Compound	Space group	System	Theory	Remark	Result	experiment
Al5B2P7	Cm	neutral P vacancy (next to 2 B), 28-atom cell	r2SCAN meta-GGA	-	largest atomic shift in the host crystal 0.501 Å	-
rhombohedral Ga2SeTe	R3m, rhombohedral	two-dimensional structure, 3 layers	r²SCAN+D3(BJ)	-	calculated band gap 0.87 eV	GaTe0.5Se0.5 (alloy, monoclinic, C2/m): band gap 1.8 eV (nanostructure, photoluminescence)
tetragonal Ge4Mo3Si4W	I4mm, tetragonal	-	PET-OMat-S (machine-learned potential)	-	ΔH_f -0.23 eV per atom	-
Al5GaP2As3Sb	Cm	-	DFT-LDA	doubtful: it includes the strain energy of another functional's geometry	enthalpy of mixing ΔH_mix from the Cm end members Ga6P2As3Sb and Al6P2As3Sb 9.594 meV/atom	-
rhombohedral C2HfSi	R3m, rhombohedral	-	HSE06 hybrid DFT	-	calculated max. energy gap near E_F 2.044 eV; calculated HOMO-LUMO gap 2.044 eV	-
orthorhombic AlAs5Ga4	Imm2, orthorhombic	-	PET-OMAD-S (machine-learned potential)	-	lowest Γ-point phonon frequency excluding acoustic modes (imaginary reported as negative) 58.58 1/cm	-
GaSb3Se4Te2	-	bromine replacing selenium (site 3 of 4) in a sheet, 1 in 8	TPSS	doubtful	work function φ 4.39 eV	-
Al4PAs3	Amm2	Sn substituting for As (site 2 of 2), 1 in 12	r2SCAN meta-GGA	-	calculated max. energy gap near E_F 0.956 eV; calculated HOMO-LUMO gap 0.000 eV	-
trigonal PdPtTe4	P-3m1, trigonal	sulfur replacing tellurium (next to 3 Pt), 1 in 16	GGA-PBEsol	-	ΔE_sub 0.37 eV	-
monoclinic AgAl3(010) surface	C2/m, monoclinic	8.9 Å film	PW91	-	work function φ 4.03 eV	-
orthorhombic PtSi	Pnma	(001) surface, 5.9 Å film	GGA-PBEsol	-	work function φ 4.74 eV	PtSi (Pnma): work function 4.97 eV
hexagonal Mo2Se8TaW	P-6m2, hexagonal	neutral molybdenum vacancy, 36-atom cell, from the pure elements	PET-OMat-S (machine-learned potential)	doubtful: it includes the strain energy of another functional's geometry	formation enthalpy 4.56 eV	-